Computed values

In experiments on unstrained AlAs (F-43m), the band gap is 2.23 eV (4 K). WZ aluminium arsenide (+2.4% uniaxial strain along [0001]) was studied in QSGW, where its calculated bandgap energy equals 2.55 eV.
hexagonal CaAg$_2$Sn$_3$ (space group P6/mmm, no. 191) (on the lattice of BaAg2Sn3) was studied in HSE06 hybrid DFT, where its softest optical mode frequency at q = 0 (negative if unstable) equals 16.25 1/cm.
FeCoS2 (space group P-4m2) was studied in r2SCAN meta-GGA, where its calculated bandgap energy equals 0.00 eV.
hexagonal CaZnOSe (space group P6$_3$mc, no. 186) was studied in r2SCAN meta-GGA, where its directionally averaged hole effective mass (harmonic mean) equals 0.410 mₑ.